Computed values

Formula	Space group	System	Functional	Remark	Result	lab value
CdF₈Mg₃	P2/m	V_F× (site 4 of 4), 24-atom cell, from the pure elements	PBEsol	-	ΔEf 6.28 eV	-
MoS₃Se₃W₂	-	Cl_S (site 2 of 3) in a sheet, 1 in 9	PBEsol	-	M_tot per cell 1 μ_B; maximum atom-resolved spin moment 0.320 μ_B	-
CuLiNaO₈W₂	P1	-	LDA+U	-	electron effective mass m* 1.25 m_e	-
CNZr₂	P4/mmm	V_Zr× (next to 4 C and 2 N), 32-atom cell, from the pure elements	PBEsol	-	ΔEf 6.86 eV	-
CdHgSSe	Pmm2	-	PBE	-	calculated bandgap 0.00 eV	-
willemite-II N₄Si₃	-	V_N×, 28-atom cell	PBE	-	M_tot per cell 1 μ_B; maximum atom-resolved spin moment 0.100 μ_B	-
Ge3C	Cm	As substituting for Ge (site 1 of 12), 1 in 36	PBEsol	doubtful: it relaxed to a cell whose proportions differ from the given one's by over 8%	mean density of states in a window of roughly ±0.4 eV centred on EF 0.163 states/eV per atom	-
C₂NbTa	R3̄m	W_Ta, 1 in 8	PBEsol	-	mean density of states in a window of roughly ±0.4 eV centred on EF 0.340 states/eV per atom	-
BiSSbTe₂	C2/m	-	PBE	-	cell length a 21.71 Å; lattice constant b 4.241 Å; lattice constant c 7.337 Å; volumetric mass density 6.090 g/cm3; average nearest-neighbor distance ⟨dNN⟩ 2.883 Å; interaxial angle β in the conventional cell 93.80 degrees	-
BiS₂Sc₃Se₂Te₂	-	two-dimensional (2D) nanosheet	LDA	doubtful	electron affinity 5.44 eV	-
K₄NiPt	R3̄m	(112̄0) slab, 8.0 Å film	PET-OMat-S (machine-learned potential)	-	surface energy 0.21 J/m²	-
low-temperature Ni₃Sn₂	-	(100) slab, 14.1 Å film	PBEsol	-	average nearest-neighbor distance ⟨dNN⟩ 2.508 Å; slab thickness d between the centres of the outermost atoms 13.26 Å; smallest interatomic separation 2.394 Å	-
Cu₃Mn₃Sn₂	Amm2	-	PBE	-	mean density of states in a window of roughly ±0.4 eV centred on EF 0.717 states/eV per atom; DOS spin polarization near EF -15.61 %; maximum atom-resolved spin moment 2.706 μ_B	-
As₄FeNi	R3̄m	(112̄0) slab, 8.2 Å film	LDA	doubtful	workfunction 4.84 eV	-
B1 CZr	-	-	SevenNet-0 (machine-learned potential)	-	cell volume per atom 13.2 Å³ per atom	volume 12.98 Å³/atom (298 K, diffraction)
PV	-	(101̄0)-oriented film, about 8 Å thick, with Se for the outermost P	LDA	doubtful	magnetization M 0.00 Bohr magnetons per atom	-
Mo₂O₉W	Cmmm	-	PBE	-	mean bond length at the Mo site for 6-fold coordination 1.911 Å	-
O₆PbSrTiZr	Pm	-	PBEsol0	doubtful: it includes the strain energy of another functional's geometry	alloy formation enthalpy from the Pmm2 parent compounds Pb₂ZrTiO₆ and Sr₂ZrTiO₆ -6.029 meV/atom	-
CoCu	P6̄m2	-	PBEsol	-	elastic stiffness c11 326.4 GPa; elastic stiffness c12 178.5 GPa; elastic stiffness c13 104.3 GPa; elastic stiffness c33 334.9 GPa; elastic stiffness c44 53.75 GPa	-
Ge2SiN4	Cc	neutral Si vacancy, 28-atom cell	mBJ	-	M_tot per cell 4 μ_B; maximum atom-resolved spin moment 0.592 μ_B	-
O₂V(R)	-	(001) slab, 7.0 Å film	WC	-	magnetization M 0.20 Bohr magnetons per atom	-
Br₂I₄Pb₂Sn	P3m1	V_Pb× (next to 3 Br and 3 I), 36-atom cell, from the pure elements	PBE+D3(BJ)	-	ΔEf 3.83 eV	-
Au	Fm-3m	(111) surface, 11.8 Å film	r2SCAN+D3(BJ)	-	mean density of states in a window of roughly ±0.2 eV centred on EF 0.288 states/eV per atom	-
Cl₆CsNi₂Rb	P6̄m2	-	r²SCAN	-	magnetization M 0.40 Bohr magnetons per atom	-